Computed values

CsBr (Fm-3m), in the CsCl lattice | HSE06@PBE | calculated VBM–CBM gap 5.76 eV [expt.: unstrained CsBr (Pm-3m): band gap 7.3 eV]
SnHgS2 (Pm) | r²SCANh | calculated VBM–CBM gap 0.00 eV